| crystal | symmetry | case | method | remark | result | measured |
|---|---|---|---|---|---|---|
| Sc2TiVO6 | R3 | - | r²SCAN+D3(BJ)-ATM | not the ground state | largest single-site spin moment (m_max) 2.086 Bohr magnetons | - |
| double perovskite Sr2CoTeO6 | - | - | r²SCAN+rVV10 | - | largest single-site spin moment (m_max) 2.634 Bohr magnetons | ordered moment 2.15 μB (for Co, 2.9 K, neutron powder diffraction) |
| hexagonal YGaO3 | P63cm | Se substituting for Ga, 1 in 6 | DFT-PBEsol | doubtful: differences from other cells or methods may come from unequal k-meshes, smearings or other settings | largest single-site spin moment (m_max) 0.225 Bohr magnetons | - |
| LiFeAl2O6 | C2/m | (010) facet, 4.2 Å thick film | DFT (r2SCAN) | not the ground state | largest single-site spin moment (m_max) 2.703 Bohr magnetons | - |
| Ca2FeN2 | C2/m | (001) facet, 5.6 Å thick film | DFT (r2SCAN) | not the ground state | largest single-site spin moment (m_max) 2.508 Bohr magnetons | - |
| Na3CrO4 | I-42m | - | r²SCAN+rVV10 | - | largest single-site spin moment (m_max) 0.826 Bohr magnetons | - |
| NpBr3 | P63/m | (0001) surface, 8.7 Å film | PBEsol+SOC | - | largest single-site spin moment (m_max) 3.633 Bohr magnetons; largest magnitude of the atomic orbital moment μL 4.410 Bohr magnetons | - |
| Cu2ZnO4 | Fd-3m | - | hybrid DFT (HSE06) | - | largest single-site spin moment (m_max) 1.005 Bohr magnetons | - |
| RbMgCrF6 | P312 | (11-20) facet, 10.5 Å thick film | TASK | - | largest single-site spin moment (m_max) 3.015 Bohr magnetons | - |
| Mg2NiO3 | P-3m1 | (11-20) surface, 7.5 Å film | DFT-PBEsol | - | largest single-site spin moment (m_max) 1.540 Bohr magnetons | - |
| MgMn5O8 | I-4m2 | - | DFT-PBEsol | not the ground state | largest single-site spin moment (m_max) 4.286 Bohr magnetons | - |
| Ga2MnWO8 | Cmmm | - | EV93 | - | largest single-site spin moment (m_max) 2.741 Bohr magnetons | - |
| FrNbOBr4 | C2 | neutral Br monovacancy (site 1 of 2), calculated in a cell of 35 atoms | RS-DDH | doubtful: the result may have an error that comes from the set-up or the analysis | largest single-site spin moment (m_max) 0.432 Bohr magnetons | - |
| RbCoBiCl6 | P312 | - | HISS | - | largest single-site spin moment (m_max) 2.770 Bohr magnetons | - |
| La2NiRuO6 | P21/c | (010) surface, 5.6 Å film | DFT-PBEsol | - | largest single-site spin moment (m_max) 0.844 Bohr magnetons | - |
| YNiO3 | Pnma | - | hybrid DFT (HSE06) | - | largest single-site spin moment (m_max) 1.159 Bohr magnetons | YNiO3 (monoclinic perovskite, P21/c): ordered moment 0.7 μB (for Ni, Ni4+ site of charge-disproportionated structure) |
| chalcopyrite-type AgFeS2 | - | Pb dopant on an Ag site, 1/16 substitution | PBE0 | - | largest single-site spin moment (m_max) 3.738 Bohr magnetons | - |
| KAgReBr3Cl3 | P1 | - | hybrid DFT (HSE06) | - | largest single-site spin moment (m_max) 2.616 Bohr magnetons; formation energy referenced to the P312 phases of KAgReCl6 and KAgReBr6 -1.493 meV per atom | - |
| CsCuF3 | P4/mbm | (100) surface, 9.7 Å film | hybrid DFT (HSE06) | - | largest single-site spin moment (m_max) 0.829 Bohr magnetons | - |
| Mg5VO6 | C2/m | (010) surface, 9.0 Å film | r²SCAN+D3(BJ)-ATM | - | largest single-site spin moment (m_max) 1.909 Bohr magnetons | - |
| Cu2WO4 | P-1 | Be substituting for Cu (site 1 of 5), 1 in 8 | DFT-PBEsol | doubtful: the result may have an error that comes from the set-up or the analysis | largest single-site spin moment (m_max) 0.224 Bohr magnetons | - |
| CuMoO4 | Cmcm | - | HISS | - | largest single-site spin moment (m_max) 0.817 Bohr magnetons | - |
| EuI2 | P21/c | - | DFT (r2SCAN) | - | largest single-site spin moment (m_max) 6.611 Bohr magnetons | - |
| WCoGe | P31m | Sn dopant on a Ge site (9-fold site), 1/9 substitution | hybrid DFT (HSE06) | - | largest single-site spin moment (m_max) 1.697 Bohr magnetons | - |